Calculated properties

LDA gives a two-dimensional (2D) nanosheet of bulk Janus 3R-MoSSe (3-layer slab) (remark: doubtful) an electron affinity of 5.69 eV.
GGA-PBE gives a two-dimensional (2D) nanosheet of BrIPb [R3m] (1 ML) (remark: doubtful) an electron affinity of 3.80 eV.
LDA predicts that a two-dimensional (2D) nanosheet of SSeZr [P3m1] (4-layer slab) (remark: doubtful) has an electron affinity of 5.51 eV.
HSE03 gives a sheet of GaSe an electron affinity of 3.72 eV.
GGA-PBEsol predicts that the (111) facet of diamond (C) (hydrogen-terminated film, 22.7 Å thick) has an electron affinity of 0.82 eV.
LAK gives a two-dimensional (2D) nanosheet of Bi2OS2 an electron affinity of 3.88 eV.
LDA predicts that the (110) facet of chalcopyrite P2SiZn (7.6 Å thick) has an electron affinity of 4.77 eV.
WC predicts that the (10-10) surface of wurtzite GaN [P63mc] (11.0 Å film) has an electron affinity of 4.43 eV. As measured, it has an electron affinity of 4.06 eV ((10-10) face, scanning tunnelling spectroscopy in vacuum).